Computed values

| compound | symmetry | system | experimental value | method | V/N [Å^3/atom] |
|---|---|---|---|---|---|
| CS2 | Pbcn | at 2 GPa | - | HSE06+D3 | 23.2 |
| Al6NP4As | No. 156 | at 2 GPa | - | GGA-PBEsol | 18.7 |
| PbGe14Si | P3m1 | at 2 GPa | - | GGA-PBEsol | 23.0 |
| BaBi2Al2O7 | R32 | -3% uniaxial strain along [0001] | - | r²SCAN | 17.4 |
| Hf2Ti2Si3 | No. 12 | - | - | GGA-PBEsol | 16.4 |
| sodium cyanide | No. 9 | at 0.5 GPa | - | r²SCAN | 15.7 |
| C26H10N4 | No. 2 | at 2 GPa | C26H10N4 (P-1) at ambient pressure: volume = 12.45 Å³/atom (100 K, diffraction) | LDA | 9.0 |
| Au3TaS3Te | R3m | - | - | r²SCAN | 27.0 |